- YInS3 in Pnma: DFT-HSE06 calculated minimum vertical band gap 2.616 eV
- Cu2ZnZrSe4 in I-42m, [001], [100] shear strain component = +1.5%: DFT (LDA) calculated minimum vertical band gap 0.770 eV
- Ba2LaNbO6 in C2/m, +1% uniaxial strain along [100]: LC-ωPBE calculated minimum vertical band gap 10.14 eV, strain energy 0.819 meV/atom, uniaxial stress (tension positive) 1.635 GPa
- In2GaAlAs4 in I-4: DFT-HSE06 calculated minimum vertical band gap 1.197 eV
- Ba3Lu4O9 in R32: HISS+SOC calculated minimum vertical band gap 5.436 eV [measured: Ba3Lu4O9 (R3): band gap 5.64 eV (powder, diffuse reflectance)]
- Mg2CdZnO4 in P4mm: B3LYP calculated minimum vertical band gap 4.062 eV
- Ba2TiSnO6 in Fm-3m, at 1.5 gigapascals: DFT-HSE06 calculated minimum vertical band gap 4.700 eV
- Pb3Se2Te in Imm2, constrained to the Hg3Se2Te lattice: WC calculated minimum vertical band gap 0.674 eV
- Bi4Al3GaO12 in P-1, on the lattice of Y4Al3GaO12: B3LYP calculated minimum vertical band gap 4.469 eV
- Sc2GaAl3N6 in P3m1: DFT-r2SCAN calculated minimum vertical band gap 2.339 eV
- hexagonal molybdenum(IV) telluride: r2SCAN+rVV10+SOC calculated minimum vertical band gap 1.014 eV [measured: smallest direct gap 1.03 eV (room-temperature photoluminescence)]
- Al2SiO5 in Cmcm: DSH calculated minimum vertical band gap 9.672 eV [measured: Al2SiO5 (Pnma): band gap 9.1 eV (single crystal, XPS valence edge plus core-level electron energy loss onset)]
- Cd3HgSe4 in P3m1, constrained to the Cd3HgS4 lattice: rev-vdW-DF2 calculated minimum vertical band gap 0.216 eV
- Pb4Se3Te in Pmmm: r2SCAN+rVV10 calculated minimum vertical band gap 0.465 eV
- FrRb3Br4 in Cmmm: DFT-HSE06 calculated minimum vertical band gap 5.191 eV
- In3GaP3Sb in Cm: HSEsol calculated minimum vertical band gap 0.183 eV